Calculated properties

- caesium platinide (Cs2Pt) (P63/mmc): r²SCAN+rVV10 formation energy -0.09 eV per atom
- Cu2BeSiSe4 (I-42m): r²SCAN+rVV10 formation energy -0.47 eV per atom
- SmRuGe (Pnma): DFT-r2SCAN formation energy -0.73 eV per atom
- Zr6TaAlC8 (Fm-3m): DFT-r2SCAN formation energy -0.74 eV per atom
- BaY5O8 (Pmn21): DFT-r2SCAN formation energy -3.56 eV per atom
- Zr8Ge8Sb2AsTe5 (Cmm2): DFT-r2SCAN formation energy -0.80 eV per atom
- Ru2Ir3Pt2B5 (P3m1): r²SCAN+rVV10 formation energy -0.21 eV per atom
- Mg2GeTe2Se2 (C2): r²SCAN+rVV10 formation energy -0.72 eV per atom
- La2IrO4 (I4/mmm): DFT-r2SCAN formation energy -2.74 eV per atom
- Cs2Sc12Ge3S12 (C2/m): DFT-r2SCAN formation energy -1.88 eV per atom
- CdSe2 (Pbca): r²SCANh formation energy -0.47 eV per atom
- beta-MgCl2 (P-3m1): r²SCAN+rVV10 formation energy -2.23 eV per atom [lab value: MgCl2 (R-3m): formation enthalpy -641.7 kJ/mol (298 K, reviewed thermochemical data)]
- Zr2TaN3 (I4/mmm): DFT-r2SCAN formation energy -1.60 eV per atom
- LiCo3Al4 (Im-3m): DFT-r2SCAN formation energy -0.40 eV per atom
- Ta5Si4 (P21/c): DFT-r2SCAN formation energy -0.50 eV per atom
- BaAgCuTe2 (P4/nmm): HSE06+D3 formation energy -0.92 eV per atom
- Bi4Au2O9 (P-421c): DFT-r2SCAN formation energy -0.94 eV per atom
- Pb7Hf3O20 (P2/c): DFT-r2SCAN formation energy -1.80 eV per atom
- K5Zr8W44Bi8 (P4/mmm): r²SCAN+rVV10 formation energy -0.05 eV per atom
- HgSb2 (P-3m1): r²SCAN+rVV10 formation energy 0.04 eV per atom
- Ho2Pt (Pnma): DFT-r2SCAN formation energy -1.07 eV per atom
- Mg2In2Sn2O9 (P-3c1): DFT-r2SCAN formation energy -2.11 eV per atom
- Pt4Si7 (P-43m): DFT-r2SCAN formation energy -0.44 eV per atom
- Hg2(BF4)F3 (R-3m): HSE06+D3 formation energy -2.04 eV per atom
- Cd2In2Te5 (P21): r²SCAN+rVV10 formation energy -0.47 eV per atom
- CoCu3Be8 (R3m): DFT-r2SCAN formation energy -0.14 eV per atom
- Ru3O3F8 (P4/mcc): DFT-r2SCAN formation energy -1.62 eV per atom
- HfTi3C3N (R3m): DFT-r2SCAN formation energy -1.24 eV per atom
- BaAl2HfO6 (P-1): DFT-r2SCAN formation energy -3.45 eV per atom
- Be3TaN3 (P63/mmc): DFT-r2SCAN formation energy -1.08 eV per atom
- BiMg3Al5Te9 (P1): r²SCAN+rVV10 formation energy -0.63 eV per atom
- GaHf7Ge15AsO48 (P1): DFT-r2SCAN formation energy -2.29 eV per atom